DFT results

HSE06 gives thallium fluoride (TlF) (Cmcm) a calculated VBM–CBM gap of 2.9 eV.
r2SCAN+rVV10 gives Al2P4SiZn (Pc) a frequency of the lowest-lying optic mode at the zone centre of 86 cm-1 and a maximum phonon frequency ω_max at Γ (with NAC) of 518 cm-1.
r2SCAN predicts that hafnium disulfide (HfS2) (I41/amd) has an electron Fröhlich coupling constant α of 1.00, an E_b of the large electron polaron of 37.2 meV, a hole Fröhlich coupling constant α of 1.71, a binding energy of the large hole polaron of 64.6 meV, an average LO phonon energy of 37 meV and a high-frequency dielectric constant ε_∞ used in the polaron model of 8.25.
r2SCAN+rVV10 predicts that potassium trimolybdate (K2Mo3O10) (C2/c) has an average volume per atom of 16 Å3/atom. Experiment gives K2Mo3O10 (C2/c) a volume of 16.02 Å³/atom (diffraction).
LDA predicts that AuCsZn2 (R-3m) has an average volume per atom of 27 Å3/atom.
a calculation of effective masses (r2SCAN on HSE06's structure, without spin-orbit coupling) gives yttrium indium oxide (YInO3) (R-3) a hole effective mass in the lightest direction of 2.28 m_e, a largest principal effective mass of holes of 2.74 m_e, an energy separation between the highest and second-highest valence bands at the VBM k-point of 0.27 eV, a smallest splitting between the lowest and next conduction bands near the conduction band minimum of 2.31 eV and a closest approach in energy of the top valence band to the next lower band around the VBM of 0.01 eV.
r2SCAN+rVV10 gives Cu3SSe2 (Cmcm) a minimum plasma energy over polarizations of 1.58 eV, a solar absorptance α_s (flat surface) of 60 %, a negative of the ratio of the real to the imaginary part of the permittivity at 633 nm of 0.00 and a R at 633 nm of 24 %.
HSE06 predicts that InK2NaP2 (Ibam) has a calculated VBM–CBM gap of 1.9 eV.
r2SCAN, of the electrons alone, at long wavelengths predicts that CLYB (Cs2LiYBr6) (Fm-3m) has a n_max − n_min of 0.000 and an optical refractive index of 1.780.
r2SCAN gives vanadium antimonate (VSbO4) (C2/c) a net spin moment of 0.0 μB/atom.
an independent-particle absorption spectrum (r2SCAN, shifted to G0W0's gap) predicts that O15Sn4SrTa4 (P-3m1) (gap: G0W0, wavelength: 285, thickness: 500) has a calculated offset of the absorption edge above E_g of 0.42 eV, a real refractive index (285 nm) of 2.91 and an optical anisotropy Δn (285 nm) of 0.619.
r2SCAN gives AgAs2NaTe4 (C2/m) an optical permittivity ε_opt of 20.59.
r2SCAN gives rubidium tetrafluoroborate (RbBF4) (Imm2) a formation enthalpy of -3.2 eV/atom. When RbBF4 (Pnma) is measured, the formation enthalpy is -1880 kJ/mol (298.15 K, National Bureau of Standards critical evaluation of thermochemical measurements).
r2SCAN gives delta-zirconium dihydride a calculated VBM–CBM gap of 0.0 eV.
r2SCAN gives LiPt2In (I4/mmm) a phonon-limited resistivity at 300 K along the most conductive direction (r2SCAN) of 3.21 μΩ-cm, a resistivity anisotropy ρ_max/ρ_min (r2SCAN) of 1.55, a ρ_ph(77 K) from Ziman's formula with r2SCAN of 0.80 μΩ-cm, a r2SCAN relative temperature coefficient of the electron-phonon resistivity, d(ln ρ)/dT, at 300 K of 0.356 % per K, a r2SCAN Drude scattering time τ at 300 K of 22.2 fs and a r2SCAN plasma frequency of 7.23 eV.
HSE06 predicts that Mn4S3Se (P4/mmm) has a calculated min. direct gap of 2.75 eV.